Ca<sub>6</sub>Cd<sub>2</sub>N (#225) was studied in r²SCAN, where its E<sub>form</sub> equals -0.49 eV atom⁻¹.
AlPd2Cu (P4/mmm) was studied in LDA, where its B<sub>0</sub> equals 199 GPa.
Within r²SCAN+D3(BJ), AgSb<sub>2</sub>F<sub>12</sub> (#2) ((001) biaxial strain, ε = -1.6%) (remark: doubtful: the average over energy may be far from the value at the Fermi level itself, and can even change the other way) is found to have a near-Fermi-level density of states (DOS, window half-width ≈ 0.4 eV) of 0.211 states/eV per atom.
Within GGA-PBEsol, CrBiTe2 (R-3m) (at 3 GPa) (remark: doubtful: a reported test of magnetic order or of stability may not show what is said of it) is found to have a max. atomic spin moment m<sub>s</sub> of 2.656 μB.
D022 NbAl<sub>3</sub> was studied in mBEEF, where its E<sub>form</sub> equals -0.47 eV atom⁻¹.
Within r²SCAN, gittinsite (CaZrSi<sub>2</sub>O<sub>7</sub>) (remark: doubtful) is found to have a CBM effective mass of 2.43 mₑ.
Within rev-vdW-DF2, Pb<sub>4</sub>SSe<sub>2</sub>Te (#12) (remark: doubtful) is found to have a direction-averaged hole mass m<sub>h</sub> (harmonic mean) of 0.119 mₑ.
MnAlGe (Pmmn) (spins parallel) was studied in HSE, where its near-Fermi-level density of states (DOS, window half-width ≈ 0.4 eV) equals 0.321 states/eV per atom, its degree of spin polarisation around E<sub>F</sub> equals -30.83 % and its max. atomic spin moment m<sub>s</sub> equals 3.269 μB. As measured, MnAlGe (Cu2Sb type, P4/nmm) has an ordered moment of 1.7 μB (for Mn, M(I) site).
Within r²SCAN, Ti<sub>2</sub>Co<sub>3</sub>Zn (#166) is found to have a second-order elastic constant C<sub>33</sub> of 333.8 GPa, a second-order elastic constant C<sub>44</sub> of 75.97 GPa, a ν<sub>H</sub> of 0.303, a longitudinal wave velocity of the polycrystalline aggregate of 6.570 km s⁻¹, a transverse acoustic velocity v<sub>T</sub> in polycrystalline form of 3.496 km s⁻¹ and an elastic-constant Debye temperature T<sub>D</sub> of 501.0 K.
Within PET-OMAD-S (machine-learned potential), Sr<sub>2</sub>Ca<sub>2</sub>Bi<sub>2</sub>Se (#139) (remark: without LO-TO splitting) is found to have a top zone-centre optical mode of 343 1/cm.
InAlS<sub>3</sub> (#194) ((10-10) biaxial strain, ε = +2%) was studied in PET-MAD-S 1.6 (machine-learned potential), where its strain energy per atom equals 5.871 meV/atom and its mean in-plane stress (negative in compression) equals 2.226 GPa.
double perovskite La<sub>2</sub>ZnPtO<sub>6</sub> was studied in GW (G0W0 from PBE), where its theoretical direct gap E<sub>g</sub>,dir equals 3.078 eV.
Within HSE, K<sub>2</sub>In<sub>2</sub>S<sub>3</sub>Te (#5) is found to have a CBM effective mass of 0.32 mₑ.
PuNi<sub>3</sub> (#221) was studied in AM05, where its mean Fermi speed equals 0.939 10⁵ m/s.
CuS<sub>2</sub>C<sub>2</sub>O<sub>6</sub>F<sub>6</sub> (#2) (ε_[010] = -1%, uniaxial) was studied in PBEsol+DMFT, where its largest paramagnetic-state d-shell local moment at long times equals 0.953 μB and its largest unscreened (instantaneous) d-shell local moment equals 0.982 μB.
Within GFN1-xTB (tight binding), TaPt<sub>7</sub> (#12) is found to have a Voigt–Reuss–Hill shear modulus of 44.10 GPa, a Hill Young's modulus E<sub>H</sub> of 123.2 GPa, a ν<sub>H</sub> of 0.397, a longitudinal wave velocity of the polycrystalline aggregate of 3.650 km s⁻¹, a transverse acoustic velocity v<sub>T</sub> in polycrystalline form of 1.510 km s⁻¹ and an elastic-constant Debye temperature T<sub>D</sub> of 199.4 K.
HfNb2TiO8 (P2/m) was studied in LDA (remark: doubtful: it includes the strain energy of another functional's geometry), where its E<sub>form</sub> equals -3.30 eV atom⁻¹.
Li<sub>2</sub>CdSiTe<sub>4</sub> (#121) (ε_[001] = -0.75%, uniaxial) was studied in r²SCAN, where its strain energy per atom equals 0.160 meV/atom and its applied uniaxial stress (σ > 0 for tension) equals -0.202 GPa.
NiPt<sub>3</sub>Te<sub>4</sub> (#69) was studied in PBEsol+DMFT, where its largest paramagnetic-state d-shell local moment at long times equals 0.240 μB, its largest unscreened (instantaneous) d-shell local moment equals 0.940 μB and its effective mass enhancement equals 1.287.
Within GGA-PBEsol, MnPtSi<sub>2</sub> (#4) (without spin polarization) is found to have a near-Fermi-level density of states (DOS, window half-width ≈ 0.2 eV) of 0.860 states/eV per atom and a ΔE vs. FM start of 73.85 meV per Mn atom.
Within HSE, WPt<sub>2</sub>Co (#63) (pressurized to 2 GPa) is found to have a near-Fermi-level density of states (DOS, window half-width ≈ 0.2 eV) of 0.409 states/eV per atom, a degree of spin polarisation around E<sub>F</sub> of -5.59 % and a max. atomic spin moment m<sub>s</sub> of 2.288 μB.
CdGeAs<sub>2</sub> (#38) (in the unit cell of CdSiAs<sub>2</sub>) was studied in GGA-PBEsol, where its theoretical band gap equals 0.00 eV. Experimentally, unstrained CdGeAs2 (I-42d) has a band gap of 0.57 eV.
LaAg5Se4 (C2/m) (+0.8% biaxial strain in the (100) plane) was studied in HSE, where its theoretical band gap equals 0.62 eV.
Within r²SCAN, simple cubic Si ((001) biaxial strain, ε = +0.75%) is found to have a near-Fermi-level density of states (DOS, window half-width ≈ 0.2 eV) of 0.405 states/eV per atom and a mean Fermi speed of 13.61 10⁵ m/s.